Q: What does LDA give for ZnSiN$_{2}$ (P3m1, no. 156) (remark: without LO-TO splitting)?
A: The ω$_{max}$(Γ) is 1018 cm^-1.

Task: estimate the PBE result for monoclinic WZnSr$_{2}$O$_{6}$ ((001) plane strained biaxially by -0.75%).
Answer: E(ε) − E(0) 0.844 meV atom⁻¹ and average in-plane stress (tensile positive) -1.282 GPa

Task: estimate the PET-OMAD-S (machine-learned potential) result for GaInPAs (P3m1, no. 156) ((0001) plane strained biaxially by +1.2%) (remark: without LO-TO splitting).
Answer: ω$_{max}$(Γ) 307 cm^-1

Q: What does PBE+D3 give for GeSiO$_{4}$ (P2$_{1}$, no. 4) (-3.6% equibiaxial strain in (100), other strain components zero)?
A: The hole eff. mass (directional harmonic avg.) is 2.329 mₑ, the E(ε) − E(0) is 7.476 meV atom⁻¹ and the average in-plane stress (tensile positive) is -2.655 GPa.

Task: estimate the PBE result for FeNi (P4/nmm, no. 129) ((110) plane strained biaxially by +2%).
Answer: (110) out-of-plane strain -3.101 %

Q: What does SCAN give for B1 SrO (uniaxial strain ε = +1% along [001])?
A: The E(ε) − E(0) is 0.736 meV atom⁻¹ and the applied uniaxial stress (σ > 0 for tension) is 1.569 GPa.

Task: estimate the PBE+D3(BJ) result for Au2WS4 (P-42m).
Answer: lattice parameter a 5.712 angstrom, unit-cell parameter c 5.151 angstrom, mass density 6.975 g/cm3, nearest-neighbor distance averaged over all atoms 2.330 angstrom, d$_{min}$(W–first shell) 2.271 angstrom and first-shell W bond distance (max.) 2.271 angstrom

Task: estimate the PBEsol result for Ga$_{3}$InPAs$_{3}$ (Pm, no. 6).
Answer: E$_{f}$ -0.28 eV per atom

Q: What does PBE+D3(BJ) give for TiZrBr$_{3}$Cl$_{3}$ (P31m, no. 157) ((0001) plane strained biaxially by +0.5%) (remark: doubtful: the cell may not be fully relaxed)?
A: The nearest-neighbor distance averaged over all atoms is 2.510 angstrom, the d$_{min}$(Zr–first shell) is 2.512 angstrom and the first-shell Zr bond distance (max.) is 3.030 angstrom.

Task: estimate the SCAN result for Pt$_{2}$Si (P6$_{3}$/mmc, no. 194) (external pressure of 6 GPa).
Answer: near-Fermi-level density of states (DOS, window half-width ≈ 0.2 eV) 0.354 states/eV per atom

When Ti2N (P42/mnm) is measured, the formation enthalpy is -397.4 kJ/mol (handbook value quoted as experimental).
Task: estimate the PBEsol result for Ti$_{2}$N (P-3m1, no. 164).
Answer: E$_{f}$ -1.43 eV per atom

Q: What does PBE+D3(BJ) give for W$_{2}$S$_{3}$Se (Pmm2, no. 25) (uniaxial strain ε = -1% along [001]) (remark: without LO-TO splitting)?
A: The ω$_{max}$(Γ) is 432 cm^-1.

Task: estimate the r2SCAN result for Mo$_{2}$Nb$_{2}$Hf$_{2}$C$_{5}$ (Cm, no. 8) (+1.6% equibiaxial strain in (001), other strain components zero).
Answer: near-Fermi-level density of states (DOS, window half-width ≈ 0.4 eV) 0.340 states/eV per atom, E(ε) − E(0) 10.40 meV atom⁻¹ and average in-plane stress (tensile positive) 8.235 GPa

Task: estimate the LDA result for SnCdO$_{3}$ (C2/m, no. 12) ((001) plane strained biaxially by +2%).
Answer: first-shell O bond distance (max.) 2.224 angstrom and (001) out-of-plane strain -2.516 %

Q: What does LDA give for Ag2CoAl (Fm-3m) (remark: doubtful)?
A: The mean atomic volume is 13.9 Å³ per atom.

Q: What does r2SCAN give for PtSr$_{2}$O$_{2}$S$_{2}$ (Imm2, no. 44) (remark: doubtful: it includes the strain energy of another functional's geometry)?
A: The E$_{f}$ is -1.62 eV per atom.